Calculated properties

Experiment gives ZnSnP2 (I-42d) a thermal conductivity of 4.2 W/(m K) (polycrystal, 300 K, flash thermal diffusivity). At the r2SCAN+rVV10 level, chalcopyrite ZnSnP2 (space group I-42d) shows a lattice thermal conductivity along a at 300 K by the Boltzmann equation in r2SCAN of 39.87 W/(m K), a lattice thermal conductivity along b at 300 K by the Boltzmann equation in r2SCAN of 39.87 W/(m K), a lattice thermal conductivity along c at 300 K by the Boltzmann equation in r2SCAN of 41.11 W/(m K), a free path beyond which half of the heat is carried at 300 K by the Boltzmann equation in r2SCAN of 435.1 nm, a mean lattice thermal conductivity with one isotope of each element at 300 K by the Boltzmann equation in r2SCAN of 46.39 W/(m K) and a share of the heat-carrying phonons' scattering that is by four-phonon collisions at 300 K by the Boltzmann equation in r2SCAN of 15.8 %.

At the r2SCAN+rVV10 level, PbSb2Te4 (space group R-3m, No. 166) shows a lattice thermal conductivity along a at 300 K by the Boltzmann equation in r2SCAN of 1.32 W/(m K), a lattice thermal conductivity along b at 300 K by the Boltzmann equation in r2SCAN of 1.32 W/(m K), a lattice thermal conductivity along c at 300 K by the Boltzmann equation in r2SCAN of 0.56 W/(m K), a free path beyond which half of the heat is carried at 300 K by the Boltzmann equation in r2SCAN of 8.8 nm, a mean lattice thermal conductivity with one isotope of each element at 300 K by the Boltzmann equation in r2SCAN of 1.07 W/(m K) and a share of the heat-carrying phonons' scattering that is by four-phonon collisions at 300 K by the Boltzmann equation in r2SCAN of 10.8 %.

According to r2SCAN+rVV10, CuGa2AsTe2 (space group I-4m2, No. 119) has a lattice thermal conductivity along a at 300 K by the Boltzmann equation in r2SCAN of 15.96 W/(m K), a lattice thermal conductivity along b at 300 K by the Boltzmann equation in r2SCAN of 15.96 W/(m K), a lattice thermal conductivity along c at 300 K by the Boltzmann equation in r2SCAN of 9.85 W/(m K), a free path beyond which half of the heat is carried at 300 K by the Boltzmann equation in r2SCAN of 112.6 nm, a mean lattice thermal conductivity with one isotope of each element at 300 K by the Boltzmann equation in r2SCAN of 14.32 W/(m K) and a share of the heat-carrying phonons' scattering that is by four-phonon collisions at 300 K by the Boltzmann equation in r2SCAN of 14.1 %.

Measurements on LuVO4 (I41/amd) find a thermal conductivity of 7.5 W/(m K) (single crystal, along a, undoped, approximate literature average) and a thermal conductivity of 9.77 W/(m K) (zircon type, along c). At the DFT-r2SCAN level, zircon-type lutetium orthovanadate shows a lattice thermal conductivity along a at 300 K by the Boltzmann equation in r2SCAN of 6.42 W/(m K), a lattice thermal conductivity along b at 300 K by the Boltzmann equation in r2SCAN of 6.42 W/(m K), a lattice thermal conductivity along c at 300 K by the Boltzmann equation in r2SCAN of 7.70 W/(m K), a free path beyond which half of the heat is carried at 300 K by the Boltzmann equation in r2SCAN of 27.3 nm, a mean lattice thermal conductivity with one isotope of each element at 300 K by the Boltzmann equation in r2SCAN of 6.85 W/(m K) and a share of the heat-carrying phonons' scattering that is by four-phonon collisions at 300 K by the Boltzmann equation in r2SCAN of 6.5 %.

At the r2SCAN+rVV10 level, AgIn3P2Te2 (space group P-4m2) shows a lattice thermal conductivity along a at 300 K by the Boltzmann equation in r2SCAN of 2.53 W/(m K), a lattice thermal conductivity along b at 300 K by the Boltzmann equation in r2SCAN of 2.53 W/(m K), a lattice thermal conductivity along c at 300 K by the Boltzmann equation in r2SCAN of 1.04 W/(m K), a free path beyond which half of the heat is carried at 300 K by the Boltzmann equation in r2SCAN of 14.9 nm, a mean lattice thermal conductivity with one isotope of each element at 300 K by the Boltzmann equation in r2SCAN of 2.04 W/(m K) and a share of the heat-carrying phonons' scattering that is by four-phonon collisions at 300 K by the Boltzmann equation in r2SCAN of 31.1 %.

According to DFT-r2SCAN, InAlP2 (space group P-4m2) has a lattice thermal conductivity along a at 300 K by the Boltzmann equation in r2SCAN of 42.01 W/(m K), a lattice thermal conductivity along b at 300 K by the Boltzmann equation in r2SCAN of 42.01 W/(m K), a lattice thermal conductivity along c at 300 K by the Boltzmann equation in r2SCAN of 28.47 W/(m K), a free path beyond which half of the heat is carried at 300 K by the Boltzmann equation in r2SCAN of 295.2 nm, a mean lattice thermal conductivity with one isotope of each element at 300 K by the Boltzmann equation in r2SCAN of 37.60 W/(m K) and a share of the heat-carrying phonons' scattering that is by four-phonon collisions at 300 K by the Boltzmann equation in r2SCAN of 7.6 %.

According to DFT-r2SCAN, PbAs2O6 (space group P-31m, No. 162) has a lattice thermal conductivity along a at 300 K by the Boltzmann equation in r2SCAN of 10.36 W/(m K), a lattice thermal conductivity along b at 300 K by the Boltzmann equation in r2SCAN of 10.36 W/(m K), a lattice thermal conductivity along c at 300 K by the Boltzmann equation in r2SCAN of 3.54 W/(m K), a free path beyond which half of the heat is carried at 300 K by the Boltzmann equation in r2SCAN of 13.2 nm, a mean lattice thermal conductivity with one isotope of each element at 300 K by the Boltzmann equation in r2SCAN of 8.11 W/(m K) and a share of the heat-carrying phonons' scattering that is by four-phonon collisions at 300 K by the Boltzmann equation in r2SCAN of 8.3 %.

Experimentally, CdGeP2 (I-42d) has a thermal conductivity of 11 W/(m K) (chalcopyrite, 300 K). At the DFT-r2SCAN level, cadmium germanium phosphide chalcopyrite shows a lattice thermal conductivity along a at 300 K by the Boltzmann equation in r2SCAN of 13.97 W/(m K), a lattice thermal conductivity along b at 300 K by the Boltzmann equation in r2SCAN of 13.97 W/(m K), a lattice thermal conductivity along c at 300 K by the Boltzmann equation in r2SCAN of 13.97 W/(m K), a free path beyond which half of the heat is carried at 300 K by the Boltzmann equation in r2SCAN of 339.4 nm, a mean lattice thermal conductivity with one isotope of each element at 300 K by the Boltzmann equation in r2SCAN of 14.46 W/(m K) and a share of the heat-carrying phonons' scattering that is by four-phonon collisions at 300 K by the Boltzmann equation in r2SCAN of 12.0 %.

At the DFT-r2SCAN level, AgMg2InTe4 (space group I-42m, No. 121) shows a lattice thermal conductivity along a at 300 K by the Boltzmann equation in r2SCAN of 2.89 W/(m K), a lattice thermal conductivity along b at 300 K by the Boltzmann equation in r2SCAN of 2.89 W/(m K), a lattice thermal conductivity along c at 300 K by the Boltzmann equation in r2SCAN of 2.75 W/(m K), a free path beyond which half of the heat is carried at 300 K by the Boltzmann equation in r2SCAN of 101.8 nm, a mean lattice thermal conductivity with one isotope of each element at 300 K by the Boltzmann equation in r2SCAN of 2.88 W/(m K) and a share of the heat-carrying phonons' scattering that is by four-phonon collisions at 300 K by the Boltzmann equation in r2SCAN of 27.0 %.

According to r2SCAN+rVV10, Cd5Se4S (space group P3m1) has a lattice thermal conductivity along a at 300 K by the Boltzmann equation in r2SCAN of 4.78 W/(m K), a lattice thermal conductivity along b at 300 K by the Boltzmann equation in r2SCAN of 4.78 W/(m K), a lattice thermal conductivity along c at 300 K by the Boltzmann equation in r2SCAN of 3.84 W/(m K), a free path beyond which half of the heat is carried at 300 K by the Boltzmann equation in r2SCAN of 94.0 nm, a mean lattice thermal conductivity with one isotope of each element at 300 K by the Boltzmann equation in r2SCAN of 4.56 W/(m K) and a share of the heat-carrying phonons' scattering that is by four-phonon collisions in r2SCAN with dispersion forces at 300 K of 40.7 %.

At the r2SCAN+rVV10 level, Mg2ZnS3 (space group Cc) shows a lattice thermal conductivity along a at 300 K by the Boltzmann equation in r2SCAN of 13.20 W/(m K), a lattice thermal conductivity along b at 300 K by the Boltzmann equation in r2SCAN of 11.33 W/(m K), a lattice thermal conductivity along c at 300 K by the Boltzmann equation in r2SCAN of 13.87 W/(m K), a free path beyond which half of the heat is carried at 300 K by the Boltzmann equation in r2SCAN of 112.4 nm, a mean lattice thermal conductivity with one isotope of each element at 300 K by the Boltzmann equation in r2SCAN of 13.16 W/(m K) and a share of the heat-carrying phonons' scattering that is by four-phonon collisions at 300 K by the Boltzmann equation in r2SCAN of 8.3 %.

In experiments on HfSiO4 (I41/amd), the thermal conductivity is 11 W/(m K) (polycrystal, 295 K) and the thermal conductivity is 13.3 W/(m K) (polycrystal, 97.6% dense, 303 K, laser flash and hot disk). At the DFT-r2SCAN level, zircon-type hafnium orthosilicate shows a lattice thermal conductivity along a at 300 K by the Boltzmann equation in r2SCAN of 19.34 W/(m K), a lattice thermal conductivity along b at 300 K by the Boltzmann equation in r2SCAN of 19.34 W/(m K), a lattice thermal conductivity along c at 300 K by the Boltzmann equation in r2SCAN of 22.16 W/(m K), a free path beyond which half of the heat is carried at 300 K by the Boltzmann equation in r2SCAN of 88.9 nm, a mean lattice thermal conductivity with one isotope of each element at 300 K by the Boltzmann equation in r2SCAN of 20.42 W/(m K) and a share of the heat-carrying phonons' scattering that is by four-phonon collisions at 300 K by the Boltzmann equation in r2SCAN of 3.3 %.

According to DFT-r2SCAN, ordered AgGa0.5Al0.5Te2 (space group I-4, No. 82) has a lattice thermal conductivity along a at 300 K by the Boltzmann equation in r2SCAN of 1.67 W/(m K), a lattice thermal conductivity along b at 300 K by the Boltzmann equation in r2SCAN of 1.67 W/(m K), a lattice thermal conductivity along c at 300 K by the Boltzmann equation in r2SCAN of 1.61 W/(m K), a free path beyond which half of the heat is carried at 300 K by the Boltzmann equation in r2SCAN of 72.4 nm, a mean lattice thermal conductivity with one isotope of each element at 300 K by the Boltzmann equation in r2SCAN of 1.66 W/(m K) and a share of the heat-carrying phonons' scattering that is by four-phonon collisions at 300 K by the Boltzmann equation in r2SCAN of 24.3 %.

According to DFT-r2SCAN, beta-zirconium molybdate has a lattice thermal conductivity along a at 300 K by the Boltzmann equation in r2SCAN of 2.37 W/(m K), a lattice thermal conductivity along b at 300 K by the Boltzmann equation in r2SCAN of 1.91 W/(m K), a lattice thermal conductivity along c at 300 K by the Boltzmann equation in r2SCAN of 2.40 W/(m K), a free path beyond which half of the heat is carried at 300 K by the Boltzmann equation in r2SCAN of 7.3 nm, a mean lattice thermal conductivity with one isotope of each element at 300 K by the Boltzmann equation in r2SCAN of 2.30 W/(m K) and a share of the heat-carrying phonons' scattering that is by four-phonon collisions at 300 K by the Boltzmann equation in r2SCAN of 22.6 %.

According to r2SCAN+rVV10, chalcopyrite BeSnAs2 has a lattice thermal conductivity along a at 300 K by the Boltzmann equation in r2SCAN of 26.34 W/(m K), a lattice thermal conductivity along b at 300 K by the Boltzmann equation in r2SCAN of 26.34 W/(m K), a lattice thermal conductivity along c at 300 K by the Boltzmann equation in r2SCAN of 23.02 W/(m K), a free path beyond which half of the heat is carried at 300 K by the Boltzmann equation in r2SCAN of 241.8 nm, a mean lattice thermal conductivity with one isotope of each element at 300 K by the Boltzmann equation in r2SCAN of 26.94 W/(m K) and a share of the heat-carrying phonons' scattering that is by four-phonon collisions at 300 K by the Boltzmann equation in r2SCAN of 8.0 %.

At the DFT-r2SCAN level, SrCaCoN2 (space group C2/m, No. 12) (remark: without scattering by spins) shows a lattice thermal conductivity along a at 300 K by the Boltzmann equation in r2SCAN of 5.03 W/(m K), a lattice thermal conductivity along b at 300 K by the Boltzmann equation in r2SCAN of 7.15 W/(m K), a lattice thermal conductivity along c at 300 K by the Boltzmann equation in r2SCAN of 5.53 W/(m K), a mean lattice thermal conductivity with one isotope of each element at 300 K by the Boltzmann equation in r2SCAN of 6.74 W/(m K) and a lattice thermal conductivity in its best direction at 300 K by the Boltzmann equation in r2SCAN of 8.57 W/(m K).

According to DFT-r2SCAN, ordered CuAlSe1.5S0.5 (space group C2, No. 5) has a lattice thermal conductivity along a at 300 K by the Boltzmann equation in r2SCAN of 5.86 W/(m K), a lattice thermal conductivity along b at 300 K by the Boltzmann equation in r2SCAN of 5.50 W/(m K), a lattice thermal conductivity along c at 300 K by the Boltzmann equation in r2SCAN of 5.64 W/(m K), a free path beyond which half of the heat is carried at 300 K by the Boltzmann equation in r2SCAN of 140.8 nm, a mean lattice thermal conductivity with one isotope of each element at 300 K by the Boltzmann equation in r2SCAN of 5.75 W/(m K) and a share of the heat-carrying phonons' scattering that is by four-phonon collisions at 300 K by the Boltzmann equation in r2SCAN of 14.0 %.

According to DFT-r2SCAN, Al4SnO8 (space group C2/m) has a lattice thermal conductivity along a at 300 K by the Boltzmann equation in r2SCAN of 14.01 W/(m K), a lattice thermal conductivity along b at 300 K by the Boltzmann equation in r2SCAN of 30.85 W/(m K), a lattice thermal conductivity along c at 300 K by the Boltzmann equation in r2SCAN of 17.06 W/(m K), a free path beyond which half of the heat is carried at 300 K by the Boltzmann equation in r2SCAN of 50.3 nm, a mean lattice thermal conductivity with one isotope of each element at 300 K by the Boltzmann equation in r2SCAN of 21.25 W/(m K) and a share of the heat-carrying phonons' scattering that is by four-phonon collisions at 300 K by the Boltzmann equation in r2SCAN of 3.6 %.

At the DFT-r2SCAN level, rosenhahnite (Ca3Si3O8(OH)2) shows a lattice thermal conductivity along a at 300 K by the Boltzmann equation in r2SCAN of 3.50 W/(m K), a lattice thermal conductivity along b at 300 K by the Boltzmann equation in r2SCAN of 3.43 W/(m K), a lattice thermal conductivity along c at 300 K by the Boltzmann equation in r2SCAN of 3.57 W/(m K), a free path beyond which half of the heat is carried at 300 K by the Boltzmann equation in r2SCAN of 16.7 nm, a mean lattice thermal conductivity with one isotope of each element at 300 K by the Boltzmann equation in r2SCAN of 3.60 W/(m K) and a share of the heat-carrying phonons' scattering that is by four-phonon collisions at 300 K by the Boltzmann equation in r2SCAN of 13.0 %.

According to DFT-r2SCAN, Al2TeO6 (space group P4_2/mnm, No. 136) has a lattice thermal conductivity along a at 300 K by the Boltzmann equation in r2SCAN of 31.07 W/(m K), a lattice thermal conductivity along b at 300 K by the Boltzmann equation in r2SCAN of 31.07 W/(m K), a lattice thermal conductivity along c at 300 K by the Boltzmann equation in r2SCAN of 35.64 W/(m K), a free path beyond which half of the heat is carried at 300 K by the Boltzmann equation in r2SCAN of 96.5 nm, a mean lattice thermal conductivity with one isotope of each element at 300 K by the Boltzmann equation in r2SCAN of 33.74 W/(m K) and a share of the heat-carrying phonons' scattering that is by four-phonon collisions at 300 K by the Boltzmann equation in r2SCAN of 1.7 %.

At the DFT-r2SCAN level, CuZn2GaS4 (space group I-42m) shows a lattice thermal conductivity along a at 300 K by the Boltzmann equation in r2SCAN of 15.87 W/(m K), a lattice thermal conductivity along b at 300 K by the Boltzmann equation in r2SCAN of 15.87 W/(m K), a lattice thermal conductivity along c at 300 K by the Boltzmann equation in r2SCAN of 16.80 W/(m K), a free path beyond which half of the heat is carried at 300 K by the Boltzmann equation in r2SCAN of 310.2 nm, a mean lattice thermal conductivity with one isotope of each element at 300 K by the Boltzmann equation in r2SCAN of 16.43 W/(m K) and a share of the heat-carrying phonons' scattering that is by four-phonon collisions at 300 K by the Boltzmann equation in r2SCAN of 14.6 %.

At the r2SCAN+rVV10 level, SiSeS (space group P2_1/c, No. 14) shows a lattice thermal conductivity along a at 300 K by the Boltzmann equation in r2SCAN of 1.26 W/(m K), a lattice thermal conductivity along b at 300 K by the Boltzmann equation in r2SCAN of 2.96 W/(m K), a lattice thermal conductivity along c at 300 K by the Boltzmann equation in r2SCAN of 5.96 W/(m K), a free path beyond which half of the heat is carried at 300 K by the Boltzmann equation in r2SCAN of 20.9 nm, a mean lattice thermal conductivity with one isotope of each element at 300 K by the Boltzmann equation in r2SCAN of 3.36 W/(m K) and a share of the heat-carrying phonons' scattering that is by four-phonon collisions at 300 K by the Boltzmann equation in r2SCAN of 14.0 %.

At the DFT-r2SCAN level, Na2MgSiO4 (space group Pc, No. 7) shows a lattice thermal conductivity along a at 300 K by the Boltzmann equation in r2SCAN of 5.70 W/(m K), a lattice thermal conductivity along b at 300 K by the Boltzmann equation in r2SCAN of 5.00 W/(m K), a lattice thermal conductivity along c at 300 K by the Boltzmann equation in r2SCAN of 6.66 W/(m K), a free path beyond which half of the heat is carried at 300 K by the Boltzmann equation in r2SCAN of 47.4 nm, a mean lattice thermal conductivity with one isotope of each element at 300 K by the Boltzmann equation in r2SCAN of 6.04 W/(m K) and a share of the heat-carrying phonons' scattering that is by four-phonon collisions at 300 K by the Boltzmann equation in r2SCAN of 9.8 %.

At the DFT-r2SCAN level, ordered BeSn0.5Ge0.5P2 (space group I-4, No. 82) shows a lattice thermal conductivity along a at 300 K by the Boltzmann equation in r2SCAN of 41.29 W/(m K), a lattice thermal conductivity along b at 300 K by the Boltzmann equation in r2SCAN of 41.29 W/(m K), a lattice thermal conductivity along c at 300 K by the Boltzmann equation in r2SCAN of 35.73 W/(m K), a free path beyond which half of the heat is carried at 300 K by the Boltzmann equation in r2SCAN of 417.3 nm, a mean lattice thermal conductivity with one isotope of each element at 300 K by the Boltzmann equation in r2SCAN of 46.92 W/(m K) and a share of the heat-carrying phonons' scattering that is by four-phonon collisions at 300 K by the Boltzmann equation in r2SCAN of 5.4 %.